Computed values

Compound  Symmetry  System  Method  Conduction band minimum below the vacuum level [eV]  measured
monoclinic gallium sesquioxide  -  (1 0 0)-oriented surface, 12.1 Å thick film  HSE06@PBE  4.8  electron affinity 4 eV (single crystal, (100) face, photoemission spectroscopy)
ScTlS2  #194  (11-20)-oriented surface, 3.7 Å thick film  GGA-PBEsol  3.3  -